{"compound": "Mo₄WTa", "space_group": "No. 65", "method": "DFT-HSE06", "D(E) averaged from about 0.2 eV below to about 0.2 eV above EF [states/eV per atom]": 0.366}
{"compound": "GaSr₃PO₃", "space_group": "No. 194", "method": "r²SCANh", "calculated E_gap [eV]": 1.65}
{"compound": "GaIn₅P₆", "space_group": "No. 115", "method": "DFT-r2SCAN", "heat of formation [eV per atom]": -0.38}
{"compound": "fct iron platinum", "system": "+2% uniaxial deformation along [100]", "method": "r²SCAN+rVV10", "D(E) averaged from about 0.2 eV below to about 0.2 eV above EF [states/eV per atom]": 0.644, "mean Fermi velocity ⟨vF⟩ [10⁵ m/s]": 5.083, "spin polarization P close to the Fermi level [%]": -59.09, "maximum local spin moment [μB]": 3.266, "strain energy per atom [meV atom⁻¹]": 5.373, "applied uniaxial stress (σ > 0 for tension) [GPa]": 5.630, "experiment": "FePt (P4/mmm): ordered moment = 2.8 μB (for Fe, by neutron diffraction, on a bulk sample)"}
{"compound": "Ta2Pd", "space_group": "P4/nmm", "method": "DFT-r2SCAN", "heat of formation [eV per atom]": -0.27}
{"compound": "Ca₄AsSbO", "space_group": "No. 107", "method": "DFT-PBEsol", "calculated E_gap [eV]": 1.04}
{"compound": "Hg₂MgTe₃", "space_group": "No. 156", "method": "DFT-PBEsol", "Voigt–Reuss–Hill shear modulus [GPa]": 12.70, "E_VRH [GPa]": 34.42, "elastic stiffness coefficient c11 [GPa]": 61.88, "elastic stiffness coefficient c12 [GPa]": 32.31, "elastic stiffness coefficient c13 [GPa]": 26.67, "elastic stiffness coefficient c33 [GPa]": 61.68}
{"compound": "Ti₂HfS₆", "space_group": "No. 162", "system": "(0001) plane strained biaxially by -1.5%, remaining dimensions unchanged", "method": "rVV10", "remark": "without LO-TO splitting", "highest optical phonon frequency at Γ [1/cm]": 341}
{"compound": "Pb2SeTe", "space_group": "P4/nmm", "system": "+2.4% biaxial strain in the (001) plane, other dimensions held", "method": "DFT-PBEsol", "remark": "doubtful", "strain energy per atom [meV atom⁻¹]": 14.12}
{"compound": "PbZn3S2Se2", "space_group": "Pm", "method": "MGGAC", "direction-averaged hole mass mh (harmonic mean) [m0]": 0.729}
{"compound": "SnMoTi₂", "space_group": "No. 63", "method": "DFT-r2SCAN", "heat of formation [eV per atom]": -0.38}
{"compound": "MgGeO3", "space_group": "P21/m", "method": "r²SCAN+D3(BJ)", "calculated E_gap [eV]": 3.93, "experiment": "MgGeO3 (Pbca): optical gap = 5.68 eV (polycrystal, 295 K, diffuse reflectance)"}
{"compound": "H₂Ba₂SOI₂", "space_group": "No. 8", "system": "at the lattice parameters of H₂Pb₂SOI₂", "method": "DSH", "calculated E_gap [eV]": 4.62}
{"compound": "AlCu₂Co₂", "space_group": "No. 139", "method": "DFT (LDA)", "remark": "doubtful: it includes the strain energy of another functional's geometry", "heat of formation [eV per atom]": -0.10}
{"compound": "Sn4SSe3", "space_group": "Pmmm", "method": "DFT-HSE06", "lowest zone-centre optic mode frequency (negative when imaginary) [1/cm]": -112.8}
{"compound": "SnAg₅", "space_group": "No. 155", "system": "(101̄0) plane strained biaxially by +3.6%, remaining dimensions unchanged", "method": "MVS", "D(E) averaged from about 0.2 eV below to about 0.2 eV above EF [states/eV per atom]": 0.278}
{"compound": "Pd₃Ni₃Ti₂", "space_group": "No. 21", "method": "PET-OMat-S (machine-learned potential)", "Voigt–Reuss–Hill shear modulus [GPa]": 76.28, "E_VRH [GPa]": 201.0, "highest zone-center phonon frequency of the computed cell [1/cm]": 256.0, "ΔE_mix vs. I4/mmm TiPd₃ and I4/mmm TiNi₃ [meV atom⁻¹]": 33.23, "νH": 0.317, "longitudinal wave velocity of the polycrystalline aggregate [km/s]": 5.607}
{"compound": "alpha-titanium", "method": "SCAN", "V/N [Å3/atom]": 17.2, "experiment": "volume = 17.66 Å³/atom (diffraction)"}
{"compound": "ordered WS₀.₇₅Se₁.₂₅", "space_group": "No. 156", "system": "+2.4% isotropic strain within the (0001) plane", "method": "GFN1-xTB (tight binding)", "V/N [Å3/atom]": 18.8}
{"compound": "Sn3Ge8Si", "space_group": "P3m1", "method": "DFT-r2SCAN", "remark": "without LO-TO splitting", "highest optical phonon frequency at Γ [1/cm]": 371}
{"compound": "Al₂InNP₂", "space_group": "No. 44", "method": "HISS+SOC", "calculated lowest direct bandgap [eV]": 2.218}
{"compound": "molybdenum diphosphide", "space_group": "No. 36", "method": "DFT-PBEsol", "V/N [Å3/atom]": 14.4}
{"compound": "ordered K₀.₅Rb₀.₅IO₃", "space_group": "No. 6", "method": "DFT-HSE06", "lowest zone-centre optic mode frequency (negative when imaginary) [1/cm]": -48.29}
{"compound": "Ag₂ZnPt", "space_group": "No. 99", "system": "at the lattice parameters of PtAuAg₂", "method": "DFT-r2SCAN", "D(E) averaged from about 0.2 eV below to about 0.2 eV above EF [states/eV per atom]": 0.278, "mean Fermi velocity ⟨vF⟩ [10⁵ m/s]": 10.67, "directionally averaged bare plasma frequency [eV]": 7.345, "Drude ħω_p (ab-plane component) [eV]": 7.357, "ħω_p,c [eV]": 7.321, "direction-averaged ρλ [10⁻¹⁶ Ω m²]": 10.30}